With DFT-HSE06, we obtain for Ca3SnSe4 (space group P4/mmm, no. 123) (under an applied pressure of 1 GPa) a computed band gap of 0.67 eV.

In the lab, unstrained V (Im-3m) shows a plasma energy of 5.16 eV (Drude fit by eye to infrared optical constants) and a plasma energy of 5.2 eV. With TASK, we obtain for V (space group Im-3m, no. 229) (-1.5% strain applied along the [111] axis) a mean Fermi velocity of 4.338 10⁵ m/s, a Drude plasma energy (mean over directions) of 8.384 eV, a Drude plasma energy (in the basal plane) of 8.386 eV, a Drude plasma energy (along c) of 8.379 eV, a resistivity times mean free path, ρλ (mean over directions) of 3.533 10⁻¹⁶ Ω m² and a resistivity times mean free path, ρλ (in the basal plane) of 3.503 10⁻¹⁶ Ω m².

Calculations on BeAg2GeO4 (space group I-4, no. 82) with SevenNet-0 (machine-learned potential) yield an energy of formation of -1.36 eV per atom.

Calculations on V2WMo2 (space group R-3m, no. 166) with SevenNet-l3i5 (machine-learned potential) yield a lowest optical phonon at the zone centre (negative if imaginary) of 110.8 cm⁻¹.